Calculated properties

GaAl3N2As2 (space group Cmm2, #35)
functional: DFT-r2SCAN
volume: 15.8 Å³/atom

Sr2InRh3O8 (space group R3m, #160)
functional: mBEEF
volume: 14.3 Å³/atom

cubic titanium trialuminide
functional: DFT-HSE06
volume: 15.5 Å³/atom

Na2LiTaS4 (space group P-42m)
functional: r2SCAN+rVV10
volume: 35.1 Å³/atom

ScPtPdIn (space group Imm2, #44)
functional: DFT-HSE06
volume: 17.5 Å³/atom

La4O (space group Pm-3m, #221), (110) in-plane biaxial strain of -1.6%
functional: r2SCAN+D4
volume: 27.2 Å³/atom

La5Cu (space group P4/mmm, #123)
functional: DFT-HSE06
volume: 34.1 Å³/atom

MgRh2CuB (space group P4/mmm, #123)
functional: DFT-PBEsol
volume: 12.9 Å³/atom

PbCd3Se2Te2 (space group Cm, #8)
functional: DFT-PBEsol
volume: 26.0 Å³/atom

Ti2Cd (space group Fmmm, #69)
functional: WC
volume: 17.7 Å³/atom
expt.: Ti2Cd (I4/mmm): volume = 18.36 Å³/atom (diffraction)

Zn2Be3Te5 (space group I-4m2)
functional: PET-OMAD-S+D3(BJ) (machine-learned potential)
volume: 23.5 Å³/atom

Ti6PdAs2 (space group P-62m, #189)
functional: DFT-PBEsol
volume: 15.8 Å³/atom

Cd2Pb2S3Se (space group Pmm2, #25)
functional: DFT-PBEsol
volume: 30.3 Å³/atom

Zn2HgAsI3 (space group Pm, #6)
functional: DFT-HSE06
volume: 35.5 Å³/atom

CaLaAgTe3 (space group P21/m, #11)
functional: PET-OMat-S (machine-learned potential)
volume: 32.0 Å³/atom

CsSbS2 (space group R3m)
functional: PBEsol+D3(BJ)
volume: 27.2 Å³/atom
expt.: CsSbS2 (P21/c): volume = 32.64 Å³/atom (diffraction)